Q: What does r2SCAN+SOC give for orthorhombic Zr3NbN3 (space group Cmcm)?
A: The E_form is -1.60 eV per atom.

Task: estimate the WC result for MoCoNiSi3 (space group Pm) (remark: doubtful: it includes the strain energy of another functional's geometry).
Answer: mixing energy relative to MoNi2Si3 and MoCo2Si3 in the R3m structure 22.46 meV atom⁻¹

Q: What does r2SCAN-L give for cubic TiNbCo6 (space group Fm-3m)?
A: The D(E) averaged from about 0.4 eV below to about 0.4 eV above EF is 1.120 states/eV per atom.

Task: estimate the r2SCAN+rVV10 result for a (010)-oriented surface of monoclinic SrAgCrTe3 (space group P21/m) (8.4 Å film).
Answer: electron affinity (EA) 4.48 eV

Task: estimate the HSE06 result for tetragonal HfNi2Cu (space group I4/mmm).
Answer: D(E) averaged from about 0.4 eV below to about 0.4 eV above EF 0.295 states/eV per atom

Task: estimate the mBEEF result for a (11-20)-oriented surface of trigonal KCrS2 (space group P-3m1) (3.6 Å film) (remark: doubtful: it includes the strain energy of another functional's geometry).
Answer: surface energy per unit area 0.44 J m-2

Task: estimate the HSE06 result for zinc incorporated on the indium sublattice in tetragonal TiAuIn2 (space group P4/mmm) (1 in 16).
Answer: D(E) averaged from about 0.4 eV below to about 0.4 eV above EF 0.461 states/eV per atom

Q: What does r2SCAN+rVV10 give for triclinic CuZn2WO6 (space group P1)?
A: The maximum local spin moment is 0.670 μ_B.

Q: What does r²SCAN give for rhombohedral Sr2OsRhO6 (space group R-3) (remark: doubtful: the gap is so narrow that the bands may be crossed or inverted)?
A: The computed band-gap energy is 0.07 eV.

Task: estimate the MS-B86bl result for the (10-10) surface of Zr3CoNi2Al3 (space group P-62m) (5.9 Å film) (remark: doubtful: it includes the strain energy of another functional's geometry).
Answer: surface energy per unit area 2.17 J m-2

Task: estimate the r²SCAN result for monoclinic ZrNb3Fe4P4 (space group Pm).
Answer: D(E) averaged from about 0.4 eV below to about 0.4 eV above EF 0.502 states/eV per atom, isotropic shear modulus μ (Hill approximation) 144.1 GPa, VRH Young's modulus 362.6 GPa, mixing energy relative to ZrFeP and NbFeP in the Pnma structure 1.545 meV atom⁻¹, νH 0.258 and vL (polycrystal) 7.568 km/s

Task: estimate the r2SCAN-L result for aluminum incorporated on the lead sublattice in tetragonal PbTe3 (space group P4/nmm) (1 in 8) (remark: doubtful: it includes the strain energy of another functional's geometry).
Answer: substitutional energy 0.14 eV

Task: estimate the HSE06 result for a (11-20)-oriented surface of trigonal Hf6CN2 (space group P-31m) (5.6 Å film).
Answer: electron work function 3.31 eV

Q: What does HSE06 give for a (100)-oriented surface of tetragonal Cs2UO4 (space group I4/mmm) (6.6 Å film)?
A: The computed band-gap energy is 2.45 eV.

Task: estimate the WC+SOC result for gold incorporated on the germanium sublattice in tetragonal Hf2Ge (space group I4/mcm) (1 in 8).
Answer: D(E) averaged from about 0.4 eV below to about 0.4 eV above EF 0.630 states/eV per atom

Q: What does optB88-vdW give for chlorine incorporated on the zinc sublattice in monoclinic ZnN6 (space group C2) (12.5% Cl)?
A: The total spin magnetic moment of the cell is 1 μ_B and the maximum local spin moment is 0.184 μ_B.

Task: estimate the r2SCAN+D3(BJ) result for monoclinic RhNbO4 (space group P2/c).
Answer: computed band-gap energy 0.77 eV

Task: estimate the r²SCAN result for MgMn4ZnSe6 (space group Amm2).
Answer: maximum local spin moment 4.474 μ_B

Q: What does PET-OMAD-S (machine-learned potential) give for a (11-20)-oriented surface of rhombohedral SrCa2Zn2Ga2 (space group R-3m) (9.0 Å film)?
A: The surface energy per unit area is 0.81 J m-2.

Q: What does r²SCAN give for a neutral oxygen-site vacancy in rhombohedral TiRuO3 (space group R-3) (40-atom cell)?
A: The computed max. energy gap near EF is 0.460 eV and the computed HOMO-LUMO energy gap ΔEHL is 0.460 eV.

Q: What does SCAN+rVV10 give for tetragonal AgCu15Al4 (space group P4/mmm)?
A: The D(E) averaged from about 0.4 eV below to about 0.4 eV above EF is 0.299 states/eV per atom.

Task: estimate the MACE-MPA-0 (machine-learned potential) result for tetragonal NpOS (space group P4/nmm).
Answer: mean atomic volume 16.0 Å³/atom
Measurements on it find a volume of 16.23 Å³/atom (diffraction).

Q: What does PBEsol+D3(BJ) give for orthorhombic GaAl5As6 (space group C222)?
A: The computed max. energy gap near EF is 1.330 eV and the computed HOMO-LUMO energy gap ΔEHL is 1.330 eV.

Task: estimate the r2SCAN+D3(BJ)+SOC result for tungsten incorporated on the tantalum sublattice (8-fold site) in hexagonal Ta4Al3 (space group P6/mmm) (1 in 16).
Answer: D(E) averaged from about 0.4 eV below to about 0.4 eV above EF 0.697 states/eV per atom

Task: estimate the WC result for monoclinic Pb4Cd2Te3Se3 (space group C2).
Answer: computed band-gap energy 0.19 eV

Q: What does r²SCAN give for hexagonal HoCuPb (space group P63mc)?
A: The mean atomic volume is 22.4 Å³/atom.

Q: What does r2SCAN+rVV10 give for a (100)-oriented surface of tetragonal Sc2Mn2CSi2 (space group I4/mmm) (7.5 Å film)?
A: The D(E) averaged from about 0.2 eV below to about 0.2 eV above EF is 0.598 states/eV per atom, the spin polarization near EF is -19.49 % and the maximum local spin moment is 3.287 μ_B.

Task: estimate the rVV10 result for a 2D slab of monoclinic HgTeSe2 (space group C2/m) (3 layers).
Answer: computed smallest direct gap 0.576 eV

Q: What does HSE06 give for a (101)-oriented surface of tetragonal La3Cu4P4O2 (space group I4/mmm) (7.9 Å film) (remark: doubtful: it includes the strain energy of another functional's geometry)?
A: The surface energy per unit area is 1.07 J m-2.

Task: estimate the SevenNet-l3i5 (machine-learned potential) result for a (100)-oriented surface of tetragonal LaPtGe3 (space group I4mm) (4.5 Å film).
Answer: surface energy per unit area 0.62 J m-2

Task: estimate the r2SCAN+rVV10 result for the (110) surface of MgSiO3 post-perovskite (space group Cmcm) (10.3 Å film).
Answer: surface energy per unit area 1.87 J m-2

Q: What does PBEsol give for rhombohedral VW8Mo4 (space group R-3m)?
A: The D(E) averaged from about 0.4 eV below to about 0.4 eV above EF is 0.496 states/eV per atom, the isotropic shear modulus μ (Hill approximation) is 141.4 GPa, the VRH Young's modulus is 366.9 GPa, the elastic modulus C11 is 480.2 GPa, the elastic modulus C12 is 207.3 GPa and the elastic modulus C13 is 216.2 GPa.